First-principles data

(1 1 0) monoclinic Bi1 Se4 Tl5 surface (space group C2/m), 8.3 Å thick film | LAK | IP: 4.87 eV
hexagonal Ba1 Mo1 O3 (space group P6_3/mmc), Sc_Mo, 1/8 substitution | DFT-PBEsol | electronic density of states near the Fermi level (within about 0.4 eV): 0.371 states/eV per atom
triclinic Cr1 Ru10 V1 (space group P1) | optB88-vdW | electronic density of states near the Fermi level (within about 0.4 eV): 0.951 states/eV per atom
triclinic Cd4 S3 Se2 Zn1 (space group P1) | DFT-r2SCAN | reciprocal of the direction-averaged inverse hole effective mass: 0.353 m_0 | mixing energy relative to Cd4ZnS5 and Cd4ZnSe5 in the I-4 structure: 3.245 meV/atom
orthorhombic Hf1 Mo1 Si2 Zr1 (space group Cmmm) | DFT (LDA) | computed band gap: 0.00 eV
(1 0 0) tetragonal Li1 O6 Ru1 Sr2 surface (space group I4/m), 8.2 Å thick film | DFT-PBEsol (remark: doubtful: the cells may differ in a second way, such as a distortion that only some of them made, so their differences needn't come from the stated change) | surface energy σ: 1.03 J/m²
trigonal Ge4 Ir1 (space group P3_121), Cd_Ge (site 2 of 3), 1/24 substitution | GAM (remark: doubtful: it includes the strain energy of another functional's geometry) | substitution energy E_sub: 1.04 eV
tetragonal Pd2 V1 Zn1 (space group P4/mmm) | DFT (LDA) | electronic density of states near the Fermi level (within about 0.2 eV): 0.639 states/eV per atom | average Fermi velocity: 3.858 10⁵ m/s
Pt2Au19Cu14 (space group R-3), far pair | r²SCAN+SOC (remark: doubtful: it includes the strain energy of another functional's geometry) | pairwise interaction energy ΔE_int (positive = repulsive): 0.032 eV
monoclinic La2 Li1 O6 Sb1 (space group P2_1/c), V_Li^0, 40-atom host supercell, chemical potentials taken from the elemental phases | DFT-PBEsol | formation energy: 5.24 eV
orthorhombic indium monosulfide (space group Pnnm), Ni_S, 1/16 substitution | PBEsol+DMFT | maximum long-time d-shell magnetic moment in the paramagnetic phase: 0.000 μ_B | largest instantaneous d-shell moment m_inst: 0.569 μ_B
(1 0 0) orthorhombic nickel disulfide surface (space group Pnnm), 18.1 Å thick film | DFT (LDA) (remark: doubtful: it includes the strain energy of another functional's geometry) | surface energy σ: 0.83 J/m²
hexagonal Ca1 Gd1 Mg6 (space group P-6m2) | DFT-HSE06 | computed band gap: 0.00 eV
(10-10) trigonal C1 Mo2 Pt1 surface (space group P-3m1), 7.5 Å thick film | DFT-PBEsol | surface energy σ: 2.37 J/m²
Nb1 Ru3 Ti2, (110) film, parent-cubic {110} orientation, thickness of about 9 Å, with replacement of the outermost ruthenium by aluminum | DFT-PBEsol | vacuum work function: 4.49 eV
orthorhombic Ga2 Sr1 Te4 (space group Cccm), La_Sr, x_La = 25% | AM05 | computed widest DOS gap near the Fermi level EF: 0.385 eV | computed E_gap (HOMO-LUMO): 0.000 eV [lab value: undoped Ga2 Sr1 Te4 (I4/mcm): band gap = 0.93 eV (powder, 295 K, diffuse reflectance)]
monoclinic B2 Cu2 S2 Se1 Te1 (space group C2) | DFT-PBEsol | cell volume per atom: 16.1 Å³/atom
cubic Fe2 La1 (space group Fd-3m), V_La^0, calculated in a cell of 24 atoms | DFT-PBEsol (remark: doubtful) | total spin magnetic moment of the cell: 29.25 μ_B
TaAlSi (space group P3212), (0001) surface, 11.2 Å film | DFT-PBEsol | electronic density of states near the Fermi level (within about 0.2 eV): 0.510 states/eV per atom
orthorhombic Ba2 Hf1 O1 S3 (space group Immm), Br_S (next to 1 Hf), 1/15 substitution | r²SCAN+rVV10 (remark: doubtful: it includes the strain energy of another functional's geometry) | substitution energy E_sub: 0.39 eV
(1 0 0) tetragonal Cu4 Mn1 S5 surface (space group I-4), 16.2 Å thick film | DFT-HSE06 (remark: doubtful: it includes the strain energy of another functional's geometry) | surface energy σ: 0.53 J/m²
cubic Ba1 Co1 O6 Sr1 W1 (space group F-43m), O_i^0, calculated in a cell of 40 atoms | DFT-r2SCAN (remark: not the ground state) | electronic density of states near the Fermi level (within about 0.4 eV): 0.037 states/eV per atom | spin polarization around the Fermi energy: -99.67 % | total spin magnetic moment of the cell: 12 μ_B | largest local spin magnetic moment μ_spin: 2.663 μ_B
orthorhombic Cu2 Mg1 S4 Si1 (space group Pmn2_1), Ga_Cu, x_Ga = 12.5% | DFT-r2SCAN | computed widest DOS gap near the Fermi level EF: 1.714 eV | computed E_gap (HOMO-LUMO): 1.714 eV [lab value: undoped Cu2 Mg1 S4 Si1 (Pmn21): optical gap = 3.2 eV (at an unstated temperature, by diffuse reflectance)]
rhombohedral Bi3 In1 O6 (space group R-3), As_O (4-fold site), 1/24 substitution | DFT-r2SCAN | computed widest DOS gap near the Fermi level EF: 1.225 eV | computed E_gap (HOMO-LUMO): 0.655 eV
Nb (space group P63/mmc), (10-10) surface, 14.1 Å film | MACE-MPA-0 (machine-learned potential) | surface energy σ: 1.80 J/m² [lab value: Nb (Im-3m): mean surface energy = 2.1 J/m² (high temperature, printed temperature unit doubtful)]
monoclinic Al1 Cr1 Se3 (space group P2_1/m), sheet, 2-layer | r²SCAN+rVV10 | conduction-band effective mass: 0.96 m_0
SrMgZnGe2 (space group I-4m2), (100) surface, 8.8 Å film | DFT-r2SCAN | average nearest-neighbor distance ⟨dNN⟩: 2.707 Å | slab thickness d between the centres of the outermost atoms: 7.238 Å | shortest nearest-neighbor distance: 2.491 Å
triclinic Cd3 Hg3 Mg1 S7 (space group P1), Cu_Cd (site 1 of 3), 1/6 substitution | r²SCAN+rVV10 (remark: doubtful: the moment doesn't fit the electron count, so bands are partly filled on this k-mesh) | total spin magnetic moment of the cell: 0.560 μ_B | largest local spin magnetic moment μ_spin: 0.212 μ_B
monoclinic Ca5 O6 V1 (space group C2/m) | DFT-r2SCAN (remark: not the ground state) | largest local spin magnetic moment μ_spin: 2.409 μ_B
tetragonal As2 Cr2 Sr1 (space group I4/mmm), V_Sr^0, calculated in a cell of 25 atoms | DFT-r2SCAN (remark: not the ground state) | average outward movement of the atoms coordinating the defect site: 0.037 Å | greatest distance moved by any host atom: 0.144 Å
tetragonal Ba2 Sn4 Tl1 Zn3 (space group P-4m2) | DFT-HSE06 (remark: doubtful) | electronic density of states near the Fermi level (within about 0.4 eV): 0.209 states/eV per atom
V3Cr2Ru (space group P4/mmm), (101) surface, 5.5 Å film | DFT-r2SCAN | surface energy σ: 3.47 J/m²